Simulation summary

Calculations on Pb2ZrTiO6 (P4mm) with r2SCANh yield a theoretical smallest valence-to-conduction band gap at the same k-point of 3.989 eV.

Calculations on GaBSb2 (P3m1) with PBEsol yield an E_f of 0.3 eV/atom.

With PBE+D3(BJ), we obtain for Pt3SSe5 (P3m1) (-1% biaxial strain in the (0001) plane) an average volume per atom of 19 Å³/atom.

Calculations on Ca2HfO4 (Pbam) with r2SCAN yield an average volume per atom of 13 Å³/atom.

Calculations on Ga2AlNAs2 (I-4m2) with r2SCAN (remark: doubtful: it includes the strain energy of another functional's geometry) yield an E_f of -0.3 eV/atom.

Calculations on ScAl2N3 (P3m1) ((0001) in-plane biaxial strain of +2%, no out-of-plane cell relaxation) with PET-OMat-S (machine-learned potential) yield a total energy per atom referenced to zero strain of 11.46 meV/atom and a mean biaxial stress (tension positive) of 7.324 GPa.

Calculations on SC16 AlAs with PET-OMat-S (machine-learned potential) (remark: without LO-TO splitting) yield a maximum zone-center phonon frequency (no LO-TO splitting) of 339 1/cm. As measured, AlAs (zinc blende, F-43m) has a highest zone-centre phonon of 363 cm⁻¹ (Raman).

Calculations on Al3PAs2 (P3m1) (+2.4% biaxial strain in the (0001) plane, other dimensions held) with GW (G0W0@PBE) yield a theoretical smallest valence-to-conduction band gap at the same k-point of 2.402 eV.

With PBEsol, we obtain for W2MoO9 (Cmmm) (-1% axial strain in the [010] direction) (remark: doubtful: the gap is so narrow that the bands may be inverted) an electron effective mass m* of 0.22 m0.

With PBE, we obtain for AgInAsCl (I212121) (-2% isotropic strain within the (001) plane) a total energy per atom referenced to zero strain of 3.171 meV/atom and a mean biaxial stress (tension positive) of -0.773 GPa.

With PBE, we obtain for ordered Sn0.75Si0.25O2 (Pmmm) (Pmmm-ordered, unlike-pair fraction 0%) an average volume per atom of 11 Å³/atom.

Calculations on Co3Ni4Cu3 (P3m1) (-3% isotropic strain within the (0001) plane) with vdW-DF yield a net magnetic moment μ of 0.6 μB per atom.

With PBE, we obtain for CoPd (R-3m) (-1% axial strain in the [0001] direction) a net magnetic moment μ of 1.1 μB per atom. In experiments on unstrained CoPd (phase not stated), the saturation moment per atom is 1.16 μB.

With HSE06@PBE, we obtain for RbKAs2F12 (P-1) (+0.8% isotropic strain within the (001) plane) a theoretical smallest valence-to-conduction band gap at the same k-point of 7.768 eV.

With LDA, we obtain for ordered W0.6Mo0.4N (P-6m2) (+1.6% axial strain in the [11-20] direction) a theoretical band-gap energy of 0.0 eV.

With PBEsol, we obtain for KRbMn2F6 (Fm-3m) an average volume per atom of 15 Å³/atom.

Calculations on WMoO6 (P4/mmm) (at 2.5 GPa) with PBE yield a lattice constant a of 3.807 Å, a length of lattice vector c of 7.613 Å, a ρ_calc of 5.656 g/cm3, a nearest-neighbor distance averaged over all atoms of 1.902 Å, a d_min(Mo–first shell) of 1.900 Å and a maximum distance from Mo to its first-shell neighbors of 1.903 Å.

Calculations on InFeO3 (R3c) (spins antiparallel between neighbouring (0001) planes) with PBE+U yield a maximum site-projected spin moment of 4.078 Bohr magnetons.

Calculations on ordered PbS0.875Se0.125 (P2/m) (+1.5% isotropic strain within the (001) plane) with MACE-MPA-0 (machine-learned potential) yield an average volume per atom of 28 Å³/atom.

Calculations on ordered Ge0.25Si0.75 (C2/m) (under 3 GPa) with r2SCAN (remark: without LO-TO splitting) yield a maximum zone-center phonon frequency (no LO-TO splitting) of 526 1/cm. When Ge0.25Si0.75 (diamond-type random alloy, Fd-3m) is measured, the highest zone-centre phonon is 502 cm⁻¹ (film, 300 K, Raman scattering).

With r2SCAN, we obtain for CuPt-ordered InGaP2 (R3m) (on the lattice of InAlP2) a theoretical band-gap energy of 1.1 eV. Experimentally, unstrained Ga0.5In0.5P (CuPt-ordered, R3m) has a band gap of 1.85 eV (298 K, ordered alloy, smallest gap observed).

With MACE-MPA-0 (machine-learned potential), we obtain for Cd2Zn2S3Se (P3m1) (+1% isotropic strain within the (0001) plane) a lowest zone-centre optic mode frequency (negative when imaginary) of 19.14 1/cm.

With PBE, we obtain for ordered Hf0.25Zr0.75O2 (C222) a theoretical smallest valence-to-conduction band gap at the same k-point of 4.036 eV.

Calculations on an ultrathin sheet of PbBr2 with LDA yield an average in-plane Young's modulus of the sheet of 14.18 N/m.